Benchmark for PrFe4P12 (Im-3)

### Lattice constant a
| source | value | notes |
|---|---|---|
| HSE06 hybrid DFT | 7.751 Å | calculated |
| vdW-DF-cx | 7.769 Å | calculated |
| PBE0 | 7.748 Å | calculated |
| LAK | 7.863 Å | calculated |
| r2SCAN meta-GGA | 7.796 Å | calculated |
| optB86b-vdW | 7.803 Å | calculated |
| RPBE | 7.869 Å | calculated |
| DFT-LDA | 7.69 Å | calculated |
| r2SCAN+D4 | 7.772 Å | calculated |
| BEEF-vdW | 7.829 Å | calculated |
| revPBE | 7.856 Å | calculated |
| DFT (PBE) | 7.816 Å | calculated |
| HSEsol | 7.693 Å | calculated |
| DFT (PBEsol) | 7.737 Å | calculated |
| lab | 7.815 Å | X-ray diffraction |

### Volume
| source | value | notes |
|---|---|---|
| r2SCAN+D4 | 13.81 Å³/atom | calculated |
| rev-vdW-DF2 | 13.99 Å³/atom | calculated |
| r2SCAN+D3 | 13.73 Å³/atom | calculated |
| PBE0 | 13.68 Å³/atom | calculated |
| BLYP | 15.01 Å³/atom | calculated |
| DFT (PBE) | 14.08 Å³/atom | calculated |
| r2SCAN0 | 13.71 Å³/atom | calculated |
| OFR2 | 13.89 Å³/atom | calculated |
| rVV10 | 14.55 Å³/atom | calculated |
| DFT-LDA | 13.38 Å³/atom | calculated |
| HSE06 hybrid DFT | 13.7 Å³/atom | calculated |
| r2SCAN meta-GGA | 13.93 Å³/atom | calculated |
| DFT (PBEsol) | 13.62 Å³/atom | calculated |
| revPBE+D3 | 13.33 Å³/atom | calculated |
| lab | 14.03 Å³/atom | diffraction |